formula	symmetry	system	functional	remark	result	observed
Ga2Al4N3P3	Cm	+2% biaxial strain in the (100) plane	PBEsol	-	theoretical minimum direct band gap 0.394 eV	-
CH2ClI	Pna21	-	r2SCAN+D3(BJ)	-	theoretical minimum direct band gap 3.774 eV	-
ordered SnS0.75Se0.25	Amm2	-	HSE06	-	theoretical minimum direct band gap 0.974 eV	SnS0.75Se0.25 (alloy, orthorhombic, Pnma): smallest direct gap 1.2 eV (film, UV-Vis transmission)
C18H14O2Se2	P-1	lattice fixed to that of C18H14O2S2	HSE06+D3	-	theoretical minimum direct band gap 1.649 eV	-
ordered In0.6Al0.2Ga0.2P0.2As0.8	C2	-1.5% biaxial strain parallel to (100)	PBE0-1/3	-	theoretical minimum direct band gap 2.214 eV	-
GeC	R3m	-	PBEsol	-	theoretical minimum direct band gap 3.156 eV	-
MgCdSe2	Amm2	-	PBEsol	-	theoretical minimum direct band gap 1.381 eV	-
ordered In0.125Ga0.875Se0.875S0.125	P3m1	-	LDA	-	theoretical minimum direct band gap 0.726 eV	-
PbZrO3	Amm2	-0.75% axial strain in the [001] direction	HSE06	-	theoretical minimum direct band gap 3.985 eV; hole effective mass (harmonic mean over directions) 0.564 m₀; strain energy 0.373 meV per atom; uniaxial stress (tension positive) -1.102 GPa	-
palmierite-type Sr3V2O8	-	+1% biaxial strain parallel to (10-10)	LDA	-	theoretical minimum direct band gap 3.828 eV	unstrained Sr3V2O8 (R-3m): band gap 3.45 eV (powder, 295 K, UV-visible diffuse reflectance)
ordered Mg0.125Cd0.75Zn0.125S	P-42m	at a pressure of 4 GPa	GW (G0W0 from r2SCAN)	-	theoretical minimum direct band gap 2.817 eV	-
B2S2O9	C2	+1.5% biaxial strain in the (001) plane, other dimensions held	HSE06+D3	-	theoretical minimum direct band gap 9.385 eV; hole effective mass (harmonic mean over directions) 2.741 m₀; strain energy 2.074 meV per atom; average in-plane stress (σ_xx + σ_yy)/2 (tensile > 0) 2.637 GPa	-
C10H10F6BrN2P	C2/m	-	r2SCAN+D3(BJ)	-	theoretical minimum direct band gap 4.427 eV	-
Cs2UO4	Cmmm	+2% axial strain in the [100] direction	DD-r2SCANH	-	theoretical minimum direct band gap 5.987 eV	-
As2O3	P63mc	at a pressure of 12 GPa	HSE06	-	theoretical minimum direct band gap 2.313 eV; median of the energy distribution of optical transitions 6.380 eV	As2O3 (monoclinic, P21/c) at ambient pressure: band gap 4.0 eV
TlAsP2Te6	P21	-	TASK	-	theoretical minimum direct band gap 0.931 eV	-
LiF2H	R-3m	+3% biaxial strain parallel to (11-20)	PBEsol	-	theoretical minimum direct band gap 7.979 eV	-
ZnGaAlSe4	I-4	lattice fixed to that of ZnGaAlS4	PBEsol	-	theoretical minimum direct band gap 1.859 eV	-
MgHg2Pb2Te5	Imm2	-	AM05	-	theoretical minimum direct band gap 0.933 eV	-
ordered Sn0.5Si2.5N4	Pm	-	HSE06	-	theoretical minimum direct band gap 4.832 eV; median of the energy distribution of optical transitions 11.14 eV	-
C7H9NO2S	P1	at a pressure of 2 GPa	HISS	-	theoretical minimum direct band gap 5.265 eV	-
SiSn	P-3m1	-1% uniaxial strain along [11-20]	GW (G0W0 from r2SCAN)	doubtful	theoretical minimum direct band gap 0.772 eV	-
ordered In0.125Ga0.125Al0.75Sb	Cm	-	HSE06	-	theoretical minimum direct band gap 1.242 eV	-
ordered Ge0.5Si0.5O2	P-421m	-	HSE06@PBE	-	theoretical minimum direct band gap 5.096 eV	-